Simulation summary

Compound  Space group  Case  measured  Method  Remark  Result
CePbAl<sub>2</sub>O<sub>6</sub>  R32, no. 155  -  -  HSE06 hybrid DFT  -  calculated band gap E<sub>g</sub> 1.25 eV
In<sub>3</sub>N<sub>2</sub>As  P3m1, no. 156  -  -  SevenNet-l3i5 (machine-learned potential)  -  C44 20.75 GPa; isotropic Poisson ratio (VRH) 0.370; H<sub>V</sub> (empirical estimate) 3.807 GPa; speed of sound (longitudinal, polycrystalline) 4.408 km/s; polycrystalline shear wave velocity 2.002 km/s; Debye temperature from elastic constants 248.9 K
ordered SnS<sub>1.25</sub>Se<sub>0.75</sub>  P3m1, no. 156  -  -  PBE+D3(BJ)  -  formation enthalpy -0.21 eV atom⁻¹
WCr<sub>3</sub>O<sub>12</sub>  Pm, no. 6  -  -  HSE06 hybrid DFT  -  calculated minimum direct band gap 2.541 eV
GeSi3O8  P3  -  -  r2SCAN meta-GGA  -  directionally averaged hole effective mass (harmonic mean) 1.906 m_0
boron nitride (BN)  -  freestanding sheet, biaxial in-plane strain ε = -0.75%  -  HSE06@PBE  -  calculated band gap E<sub>g</sub> 5.61 eV
WSTe  P3m1, no. 156  at the lattice parameters of HfSTe  -  rVV10  without LO-TO splitting  highest-frequency Γ mode without LO–TO splitting 220 cm^-1
GaAs  Pa-3  on the lattice of InAs  unstrained GaAs (F-43m): transverse speed of sound = 3.35 km/s (300 K); unstrained GaAs (cubic, F-43m): Debye temperature = 344 K  DFT (PBEsol)  -  polycrystalline shear wave velocity 2.408 km/s; Debye temperature from elastic constants 264.4 K
CaBrCl  P2/m  +1.2% biaxial strain in the (001) plane  -  rSCAN  -  average electron effective mass 0.62 m_0
cubic Laves phase LuAl<sub>2</sub>  -  at the lattice parameters of ScAl<sub>2</sub>  -  DFT (PBEsol)  -  near-Fermi-level density of states (DOS, window half-width ≈ 0.2 eV) 0.583 states/eV per atom
B2 ScAl  Pm-3m, no. 221  -  -  r2SCAN meta-GGA  -  volume per atom 19.1 Å3/atom
Ni<sub>2</sub>AuSn  Cmcm, no. 63  +1.2% biaxial strain parallel to (001)  -  DFT (PBEsol)  -  near-Fermi-level density of states (DOS, window half-width ≈ 0.2 eV) 0.543 states/eV per atom; energy difference ΔE with respect to the unstrained lattice 2.668 meV per atom; average of the two in-plane principal stresses (tension taken as positive) 2.543 GPa
TaMo<sub>3</sub>S<sub>8</sub>  P-6m2, no. 187  -  -  vdW-DF-cx  -  near-Fermi-level density of states (DOS, window half-width ≈ 0.4 eV) 0.174 states/eV per atom
TlO<sub>4</sub>Cl  F-43m, no. 216  -  -  DFT (PBE)  without LO-TO splitting  highest-frequency Γ mode without LO–TO splitting 994 cm^-1
NaLi2CuO2  I4mm  -3% biaxial strain in the (001) plane  -  DFT (PBEsol)  -  energy difference ΔE with respect to the unstrained lattice 6.682 meV per atom; average of the two in-plane principal stresses (tension taken as positive) -2.923 GPa
tantalum pentoxide (Ta<sub>2</sub>O<sub>5</sub>)  Cm, no. 8  ε_[001] = +3%, uniaxial  -  DFT (PBEsol)  -  directionally averaged hole effective mass (harmonic mean) 2.323 m_0
GaAlN2  P3m1  +2% biaxial strain in the (0001) plane  -  DFT (PBEsol)  without LO-TO splitting  highest-frequency Γ mode without LO–TO splitting 684 cm^-1
AlBN<sub>2</sub>  R3m, no. 160  under an applied pressure of 2.5 GPa  -  GW (G₀W₀@PBE)  -  calculated minimum direct band gap 5.496 eV
HfTiO4  C2/m  +3% uniaxial strain along [010]  -  DFT (PBEsol)  -  axial stress under uniaxial loading (tensile positive) 7.578 GPa
V<sub>3</sub>C<sub>2</sub>F  P-4m2, no. 115  -2.4% biaxial strain parallel to (001)  -  PET-OMat-S (machine-learned potential)  -  volume per atom 10.6 Å3/atom
YSc<sub>2</sub>N<sub>3</sub>  Immm, no. 71  -  -  r2SCAN meta-GGA  -  directionally averaged hole effective mass (harmonic mean) 0.363 m_0
ordered Ta<sub>0.5</sub>Nb<sub>1.5</sub>CN  Pmm2, no. 25  -  -  PW91  doubtful: the k-mesh, or the interpolation on it, may be too coarse  near-Fermi-level density of states (DOS, window half-width ≈ 0.2 eV) 0.457 states/eV per atom
TiVFe2  P4/mmm  +1.2% uniaxial strain along [001]  -  DFT-LDA  -  net magnetization 0.14 μB/atom
bismuth vanadate (BiVO<sub>4</sub>)  P4/nbm, no. 125  ε_[100] = +2.4%, uniaxial  -  MACE-MPA-0 (machine-learned potential)  -  energy difference ΔE with respect to the unstrained lattice 1.917 meV per atom; axial stress under uniaxial loading (tensile positive) 1.900 GPa
RbAgO  I4/mmm, no. 139  starting from the I4/mmm structure  volume = 23.74 Å³/atom (diffraction)  PET-MAD-S 1.6 (machine-learned potential)  -  volume per atom 24.3 Å3/atom
InGaB2N4  P3m1  -  -  r2SCAN+rVV10  -  directionally averaged hole effective mass (harmonic mean) 0.590 m_0
Co<sub>4</sub>NiSi<sub>10</sub>  Immm, no. 71  under an applied pressure of 2 GPa  -  rSCAN  -  near-Fermi-level density of states (DOS, window half-width ≈ 0.4 eV) 0.269 states/eV per atom
ordered Ge<sub>0.25</sub>Si<sub>0.75</sub>  P3m1, no. 156  -2.4% biaxial strain parallel to (0001)  -  DFT (PBE)  -  average electron effective mass 0.27 m_0
ScGe2SbTe5  P3m1  +1% biaxial strain in the (10-10) plane  -  r2SCAN+rVV10  doubtful: the k-points may have missed a band edge, or a crossing of bands  calculated band gap E<sub>g</sub> 0.38 eV
1T-titanium ditelluride  -  -  -  vdW-DF2  -  frequency of the lowest Γ-point optical mode (negative values denote imaginary frequencies) 91.15 cm^-1
Pb<sub>3</sub>C<sub>2</sub>Ge  P3m1, no. 156  -  -  PET-OMat-S (machine-learned potential)  -  C11 85.63 GPa; C12 30.68 GPa; C13 18.61 GPa; C33 61.13 GPa; C44 -9.75 GPa
TaNbSi2  R-3m  -  -  r2SCAN meta-GGA  -  volume per atom 16.9 Å3/atom